DFT results

trigonal Zr<sub>3</sub>SSe<sub>4</sub>Te [P3m1, no. 156]
functional: HSE06+D3(BJ)
remark: doubtful: the average over energy may be far from the value at the Fermi level itself, and can even change the other way
density of states within about 0.4 eV of the Fermi level: 0.109 states/eV per atom

Pt3Ag2 [I4/mmm], (110) surface, 3.9 Å film
functional: PBEsol
remark: doubtful
density of states within about 0.2 eV of the Fermi level: 1.257 states/eV per atom

cubic PdAsS(0 0 1) slab [P2<sub>1</sub>3, no. 198], 11.8 Å thick film
functional: r2SCAN+SOC
ionization energy: 5.16 eV

Cs2CaZn2Se3S [Cm]
functional: PBEsol
mean electron effective mass: 0.25 m_e

ZrTiSnS<sub>6</sub>, neutral Sn-on-Ti antisite defect in a sheet, 36-atom supercell, elemental reference states
functional: HSE06
remark: doubtful: it includes the strain energy of another functional's geometry
formation energy: 3.29 eV

IrRhCoAl3 [P4mm], (110) surface, 6.2 Å film
functional: PBEsol
surface energy: 2.28 J/m2

monoclinic Ba<sub>2</sub>Mg<sub>3</sub>Pt<sub>2</sub> [C2/m, no. 12]
functional: r²SCAN
formation energy: -0.64 eV/atom

triclinic Co<sub>4</sub>Cu<sub>5</sub>AgAl<sub>4</sub> [P-1, no. 2]
functional: r²SCAN
calculated band gap: 0.00 eV

rhombohedral KPrTe<sub>2</sub>(11-20) slab [R-3m, no. 166], 4.6 Å thick film
functional: HSE06+SOC
net magnetic moment: 0.48 μB/atom

monoclinic KTiPSe<sub>5</sub> [C2/m, no. 12]
functional: TASK
calculated band gap: 1.49 eV

rhombohedral AgCrTe<sub>2</sub>(11-20) slab [R-3m, no. 166], 7.9 Å thick film
functional: r2SCAN+rVV10
ionization energy: 5.11 eV

perovskite LuGaO3 [Pnma]
functional: r²SCAN
volume: 10.7 Å³/atom

monoclinic ZrAl<sub>8</sub>B<sub>18</sub> [C2/m, no. 12], closely spaced impurity pair
functional: HSE12+SOC
density of states within about 0.4 eV of the Fermi level: 0.109 states/eV per atom

monoclinic K<sub>2</sub>HSBr [P2<sub>1</sub>/m, no. 11]
functional: PBEsol
bulk modulus: 15 GPa

Ti2Cu3Al [P63/mmc]
functional: r²SCAN
density of states within about 0.4 eV of the Fermi level: 0.638 states/eV per atom
spin polarisation near the Fermi level: 13.88 %
largest spin moment on one atom: 1.190 μB

CuAlGe [F-43m], (110) surface, 10.1 Å film
functional: r2SCAN+D3(BJ)-ATM+SOC
work function: 4.68 eV

MgZnSnO4 [Cm]
functional: HSE06
calculated widest gap near the Fermi level: 2.010 eV
calculated gap between filled and empty levels: 2.010 eV

Pt4CuSn [C2/m], (010) surface, 9.4 Å film
functional: HSE12s
calculated band gap: 0.00 eV

IrPd2Zn5 [I4/mmm], (100) surface, 9.7 Å film
functional: r²SCAN
mean distance to the nearest neighbour: 2.591 Å
distance between the film's outermost nuclei: 8.078 Å
shortest distance between two atoms: 2.518 Å

rhombohedral Cs<sub>5</sub>CuBi<sub>2</sub> [R-3m, no. 166], neutral Bi monovacancy, 32-atom supercell, elemental reference states
functional: SevenNet-0+D3(BJ) (machine-learned potential)
formation energy: 1.64 eV

tetragonal Ge<sub>2</sub>Si [I4<sub>1</sub>/amd, no. 141]
functional: r²SCAN
volume: 21.8 Å³/atom

Nb<sub>3</sub>Se<sub>2</sub>, neutral Nb monovacancy (10-fold site) in a sheet, supercell size: 45 atoms, chemical potential limit: Nb-rich
functional: HSE06
remark: doubtful: it includes the strain energy of another functional's geometry
formation energy: 2.23 eV

orthorhombic GaB<sub>4</sub>As<sub>5</sub> [Imm2, no. 44]
functional: PBEsol
transverse speed of sound in a polycrystal: 4.279 km/s
elastic Debye temperature: 566.8 K

hexagonal Ag<sub>2</sub>Sn [P-62m, no. 189], neutral Ag monovacancy (13-fold site), supercell of 27 atoms
functional: r²SCAN
density of states within about 0.4 eV of the Fermi level: 0.308 states/eV per atom

tetragonal MgRh<sub>2</sub>PdB [P4/mmm, no. 123], neutral B-on-Pd antisite defect, 30-atom supercell, elemental reference states
functional: HSE06
remark: doubtful: it includes the strain energy of another functional's geometry
formation energy: 0.73 eV

tetragonal Mo<sub>2</sub>VO<sub>6</sub>(0 0 1) slab [P4<sub>2</sub>/mnm, no. 136], 8.3 Å thick film
functional: r²SCAN
remark: doubtful: the cell's symmetry or starting geometry may have kept it from a lower structure
density of states within about 0.2 eV of the Fermi level: 0.200 states/eV per atom
spin polarisation near the Fermi level: 22.44 %
largest spin moment on one atom: 1.329 μB

rhombohedral YNi<sub>4</sub>ZnSn<sub>2</sub>(11-20) slab [R-3m, no. 166], 6.3 Å thick film
functional: SevenNet-0 (machine-learned potential)
surface energy: 1.06 J/m2

monoclinic Pb<sub>2</sub>Ti<sub>4</sub>O<sub>9</sub>F<sub>2</sub> [C2/m, no. 12]
functional: r²SCAN
lattice constant a: 14.77 Å
lattice constant b: 3.819 Å
lattice constant c: 10.27 Å
measured: a = 14.63, b = 3.83 Å (powder, synchrotron X-ray Rietveld refinement, on the paper's own axes)

tetragonal Cd<sub>6</sub>ZnS<sub>7</sub> [I-4m2, no. 119], neutral S monovacancy (site 1 of 4), supercell of 28 atoms
functional: PBEsol
calculated widest gap near the Fermi level: 1.018 eV
calculated gap between filled and empty levels: 1.018 eV

Cd3Zn2S3Te2 [Cm], Ga substituting for Cd (site 3 of 3), 1 in 9
functional: SOGGA
substitution energy: 0.91 eV

tetragonal Ba<sub>2</sub>O(1 0 0) slab [P4/nmm, no. 129], 10.1 Å thick film
functional: r²SCAN
mean distance to the nearest neighbour: 2.453 Å
distance between the film's outermost nuclei: 7.914 Å
shortest distance between two atoms: 2.386 Å

GaAlSe3 [C2/m], sheet, 2 layers
functional: vdW-DF-C09
ionization energy: 6.00 eV